| Compound | Space group | System | measured | Theory | Remark | Result |
|---|---|---|---|---|---|---|
| tetragonal PbSnO2 | P4mm | - | - | DFT-HSE06 | - | calculated E_gap 1.23 eV |
| orthorhombic IrPtGeSi | Pmn2_1 | (100) slab, 3.6 Å film | - | DFT-PBEsol | - | electron work function 4.76 eV |
| rocksalt scandium(III) nitride | Fm-3m | neutral vacancy on the Sc sublattice (V_{Sc}), 32-atom cell, Sc-rich | - | DFT (LDA) | doubtful: it includes the strain energy of another functional's geometry | formation enthalpy 10.07 eV |
| cubic Pd12InPb3 | Im-3m | - | - | DFT-PBE | - | E_form -0.29 eV/atom |
| Mo4SSeTe6 | Pm | - | - | PBE+D3(BJ) | - | E_form -0.34 eV/atom |
| zincblende aluminium arsenide | F-43m | - | volume = 22.67 Å³/atom (diffraction) | PBE+D3 | - | average volume per atom 23.0 Å³ per atom |
| orthorhombic AlB2N2P | Imm2 | (100) slab, 5.3 Å film | - | MACE-MPA-0 (machine-learned potential) | - | surface energy per unit area 0.72 J/m² |
| cubic Al3BN4 | P-43m | - | - | revPBE | - | E_form -1.00 eV/atom |
| trigonal TiMoS2Te2 | P3m1 | substitutional Sc impurity at the Ti site (Sc_{Ti}), 1 in 4 | - | rev-vdW-DF2 | - | density of states within about 0.4 eV of the Fermi energy 0.390 states/eV per atom |
| β-zirconium monosilicide | - | - | ZrSi (B27, Pnma): formation enthalpy = -35.3 kcal/mol, or -0.765 eV/atom (298 K) | MACE-MPA-0 (machine-learned potential) | - | E_form -0.94 eV/atom |
| 2H β-gallium monoselenide | - | ultrathin sheet, 3 layers | GaSe (phase not stated): ionisation energy = 5.4 eV | PBE0@PBE | - | IP 6.01 eV |
| tetragonal CdZnTiSe4 | I-4 | substitutional Sb impurity at the Cd site (Sb_{Cd}), under -3% of biaxial strain in the (001) plane, 1 in 5 | - | DFT-PBEsol | doubtful: the moment doesn't fit the electron count, so bands are partly filled on this k-mesh | total spin magnetic moment of the cell 0.892 Bohr magnetons; largest atomic spin magnetic moment 0.164 Bohr magnetons |
| monoclinic In3Al2PAs4 | Cm | - | - | DFT-r2SCAN | - | calculated max. energy gap near EF 0.802 eV; calculated occupied-unoccupied gap 0.802 eV |
| orthorhombic TaWGe2Si2 | Amm2 | substitutional Al impurity at the Ge site (Al_{Ge}) (next to 5 Si, 2 Ta and 3 W), 1 in 12 | - | DFT (LDA) | doubtful: it includes the strain energy of another functional's geometry | energy of substitution -0.08 eV |
| MoWReS6 | Cm | - | - | PBE+D3(BJ) | doubtful | density of states within about 0.4 eV of the Fermi energy 0.410 states/eV per atom |
| A15 V3Si | Pm-3n | neutral V-on-Si antisite, 32-atom cell | - | DFT-PBE | - | mean outward NN displacement Δr around the defect 0.013 Å; maximum change in position of a host atom 0.017 Å |
| Cs2SnPbCl3Br3 | Pm | - | - | SCAN | doubtful: it includes the strain energy of another functional's geometry | E_form -1.60 eV/atom |
| FeB-type hafnium monosilicide | - | (100) slab, 13.6 Å film | - | DFT-PBEsol | - | surface energy per unit area 2.70 J/m² |
| B2 VMn | - | (110) slab, 6.1 Å film | - | DFT (LDA) | doubtful | electron work function 5.13 eV |
| monoclinic In4Se3S | Pm | ultrathin sheet, 1 layer | - | PBE+D3(BJ) | doubtful | electron affinity χ 4.36 eV |
| Pb2Si3C5 | C2 | - | - | DFT-PBE | - | lowest Γ-point phonon frequency excluding acoustic modes (imaginary reported as negative) 116.5 cm⁻¹ |
| monoclinic PbCdBr4 | P2/m | ultrathin sheet, 2 layers | - | DFT (LDA) | - | IP 6.99 eV |
| rhombohedral CdZnO2 | R3m | - | - | DFT-PBEsol | - | average volume per atom 14.0 Å³ per atom |
| MnFe6 | C2/m | - | - | PET-OMat-S (machine-learned potential) | - | lowest Γ-point phonon frequency excluding acoustic modes (imaginary reported as negative) 165.0 cm⁻¹ |
| anatase titanium(IV) oxide | I4_1/amd | - | a = 3.76, c = 9.45 Å (C5 (anatase) type), density = 3895 kg/m³, or 3.895 g/cm³ (anatase, theoretical (X-ray) density) | DFT-PBEsol | - | lattice parameter a 3.779 Å; c 9.562 Å; theoretical density 3.885 g/cc; mean NN distance 1.932 Å; shortest interatomic distance d_min 1.932 Å |
| orthorhombic TiVO4 | Cmcm | - | - | DFT-PBE | - | average volume per atom 12.4 Å³ per atom |
| trigonal Al6P5N | P31m | neutral vacancy on the P sublattice (V_{P}) (site 2 of 2), 36-atom cell, from the pure elements | - | DFT-r2SCAN | doubtful | formation enthalpy 4.48 eV |
| rock-salt HfC | Fm-3m | W substituting for Hf, 12.5% W | - | DFT-PBEsol | - | density of states within about 0.4 eV of the Fermi energy 0.228 states/eV per atom |
| C15 NbCr2 | - | substitutional W impurity at the Cr site (W_{Cr}), 1 in 16 | - | DFT-PBE | doubtful | density of states within about 0.4 eV of the Fermi energy 1.006 states/eV per atom |
| orthorhombic CaMgAsBr | Pmm2 | neutral vacancy on the Mg sublattice (V_{Mg}), 32-atom cell | - | DFT-HSE06 | doubtful | calculated max. energy gap near EF 1.211 eV |
| moganite (silicon(IV) oxide) | - | (001) slab, 13.7 Å film | SiO2 (phase not stated): mean surface energy = 0.287 J/m² (surface free energy in vacuo) | MACE-MPA-0 (machine-learned potential) | - | surface energy per unit area 1.94 J/m² |
| triclinic SbI3Cl8 | P-1 | - | volume = 31.29 Å³/atom (diffraction) | r2SCAN+D3(BJ)-ATM | - | average volume per atom 32.0 Å³ per atom |